Calculated properties

Compound, Symmetry, Case, Functional, Remark, Ionization potential [eV], experiment
indium(III) arsenide (InAs), -, "slab cut parallel to the (110) plane, roughly 9 Å in thickness, outermost As sites occupied by N", HSE06@PBE, "doubtful: the k-mesh, or the interpolation on it, may be too coarse", 5.3, -
MgZnO2, -, "slab cut parallel to the (11-20) plane, ~8 Å slab cut parallel to the {110} planes of the cubic parent structure", HSE06@PBE, -, 7.0, -
boron nitride (BN), -, nanosheet, GGA-PBEsol, -, 5.9, -
Hf2ZrS6, R-3, "sheet, 2 layers", PBE+D3(BJ), -, 6.3, -
hexagonal-diamond Ge, P63/mmc, "(10-10) surface, 10.4 Å film, hydrogen-capped", GGA-PBEsol, -, 4.3, -
Zn2SSe (11-20), P3m1, 5.9 Å thick film, RPBE, -, 6.0, -
Ga2Al3P3As2 (0 1 0), Cm, 5.9 Å thick film, GGA-PBEsol, -, 5.4, -
InAlN2 (0 1 0), Pna21, 10.0 Å thick film, r²SCAN, -, 5.7, -
Sr2SeS (1 1 0), P4/mmm, 9.3 Å thick film, HSE06@PBE, -, 5.2, -
HfO2, P-3m1, "sheet, 1 layer", DFT-LDA, -, 8.2, -
beta-lead monoxide, -, "nanosheet, 4L", HSEsol, -, 5.4, -
yttrium oxyselenide (Y2O2Se), P-3m1, "(11-20)-oriented surface, 5.8 Å thick film", GGA-PBE, -, 4.2, -
Mg2SnO4, Pbam, "(100) surface, 13.0 Å film", PBE+D3, -, 6.5, -
wurtzite silicon carbide (11-20), -, 4.6 Å layer with hydrogen surface passivation, BLYP+D3, -, 5.4, -
cobalt(II) chloride (CoCl2), P-3m1, "nanosheet, 3L", rev-vdW-DF2, -, 6.4, -
Na3As-type rubidium arsenide (0001), P63/mmc, 10.9 Å thick film, r²SCAN, -, 1.9, -
Bi2Sb2Se3STe2, Pm, "sheet, 1 layer", PBE+D3(BJ), doubtful, 5.6, -
beta-yttrium pyrosilicate (1 1 0), C2/m, 5.4 Å thick film, GGA-PBEsol, -, 6.2, -
chalcopyrite zinc tin phosphide (1 1 0), -, 4.0 Å thick film, PBEsol+D3, -, 5.4, ZnSnP2 (I-42d): ionisation energy 5.2 eV
β-Ge3N4, P63/m, "(0001) surface, 7.7 Å film", GGA-PBEsol, -, 6.0, -
Pb3GeSe4, -, nanosheet, HSE06@PBE, doubtful, 4.6, -
GaAlAsP (0 1 0), Cm, 11.8 Å thick film, HSE06@PBE, -, 5.7, -
Li4CaMgSi2, R3m, "(11-20) surface, 11.2 Å film", GGA-PBEsol, -, 3.6, -
SnGeSi (1 0 0), Ima2, 8.2 Å layer with hydrogen surface passivation, GGA-PBE, -, 4.5, -